Calculated properties

AgCuGa$_{2}$S$_{2}$Te$_{2}$ (space group #5) was studied in DFT (r2SCAN), where its hole eff. mass (directional harmonic avg.) equals 0.251 m_0 and its ω$_{max}$(Γ) of the simulation cell equals 314.6 1/cm.
Within DFT-PBEsol, AuInTeSe (space group #1) is found to have a volume of 27.6 Å³ per atom.
InRh$_{2}$NiC (space group #123) was studied in hybrid DFT (HSE06), where its bulk modulus K equals 230 GPa.
Within r2SCAN+rVV10, Pb$_{3}$SrNb$_{2}$O$_{9}$ (space group #164) is found to have a ΔE$_{f}$ of -2.33 eV/atom.
LaPt$_{5}$Al$_{2}$ (space group #139) was studied in PBEsol+SOC, where its electronic density of states near the Fermi level (within about 0.2 eV) equals 0.298 states/eV per atom.
Within SevenNet-0 (machine-learned potential), Ta$_{3}$Pd$_{2}$ (space group #139) (ε$_{biax}$ = +2% in the (001) plane) (remark: without LO-TO splitting) is found to have a top zone-centre optical mode of 175 1/cm.
Fe$_{2}$Ni$_{2}$In (space group #166) was studied in DFT (LDA) (remark: doubtful: it includes the strain energy of another functional's geometry), where its ΔE$_{f}$ equals 0.09 eV/atom.
Within HISS, Ir$_{4}$Co (space group #166) is found to have an electronic density of states near the Fermi level (within about 0.2 eV) of 0.554 states/eV per atom, a spin polarisation of the electronic states near the Fermi level of 15.96 % and a maximum atom-resolved spin moment of 2.344 μB.
Within EAM (force field), Zr$_{4}$PtCu (space group #65) (remark: doubtful: it relaxed to a cell whose proportions differ from the given one's by over 8%) is found to have a volume of 19.8 Å³ per atom.
hcp Cd (space group #194) (-1.5% [11$\bar{2}$0] uniaxial strain) was studied in optPBE-vdW, where its computed band-gap energy equals 0.00 eV. In experiments on unstrained Cd (P63/mmc), the band gap is 0 eV (a metal, no gap).
LaCuS$_{2}$ (space group #156) (at 1 gigapascals) was studied in r2SCAN+D3(BJ) (remark: without LO-TO splitting), where its top zone-centre optical mode equals 337 1/cm.
Within hybrid DFT (HSE06), Ti$_{3}$Ru (space group #63) (remark: without LO-TO splitting) is found to have a top zone-centre optical mode of 335 1/cm.
Within PBEsol+DMFT, Ta$_{2}$VC$_{3}$ (space group #129) is found to have a computed band-gap energy of 0.00 eV.
BaHfAs$_{2}$O$_{8}$ (space group #147) was studied in DFT (LDA), where its volume equals 14.8 Å³ per atom.
LaIn$_{2}$BiTe$_{2}$S$_{2}$ (space group #10) was studied in PET-OMat-S (machine-learned potential), where its bulk modulus K equals 31 GPa.
TeSe3O (space group P1) (+2% biaxial strain in the (010) plane, other dimensions held) was studied in DFT-PBEsol, where its lowest optical phonon frequency at Γ (imaginary shown as negative) equals 35.08 1/cm.
Within PBE0, tetragonal zircon BiVO4 (space group I41/amd) (+1.6% uniaxial strain along [100], other dimensions held) (remark: without LO-TO splitting) is found to have a top zone-centre optical mode of 898 1/cm. Experiment gives unstrained BiVO4 (I41/amd) a highest zone-centre phonon of 858 cm⁻¹ (Raman).
Within DFT-PBEsol, HgCd$_{2}$Sn$_{2}$Te$_{5}$ (space group #44) is found to have a volume of 28.5 Å³ per atom.
Within hybrid DFT (HSE06), FrCsAgInCl6 (space group F-43m) is found to have a computed band-gap energy of 2.44 eV.
ZrCoNiSi$_{2}$ (space group #119) (-2% [001] uniaxial strain) was studied in DFT (r2SCAN), where its lowest optical phonon frequency at Γ (imaginary shown as negative) equals 162.5 1/cm.
BaSr2Tl3S3Cl3 (space group Cm) (-1% biaxial strain in the (001) plane) was studied in DFT (r2SCAN), where its ΔE vs. the undeformed cell equals 1.007 meV/atom and its direction-averaged in-plane stress σ$_{ip}$ (positive for tension) equals -0.500 GPa.
KTlI2 (space group R3m) (+4.5% uniaxial strain along [11-20], other dimensions held) was studied in SG4, where its lowest optical phonon frequency at Γ (imaginary shown as negative) equals 33.34 1/cm, its direction-averaged optical dielectric constant equals 3.918 and its mean long-wavelength refractive index equals 1.980.
Within hybrid DFT (HSE06), Mg$_{3}$ZnO$_{4}$ (space group #215) (at 4 gigapascals) is found to have a computed direct gap E$_{g}$,dir of 4.483 eV.
RuRh3Al4 (space group Pmmm) was studied in DFT (r2SCAN), where its electronic density of states near the Fermi level (within about 0.2 eV) equals 0.162 states/eV per atom.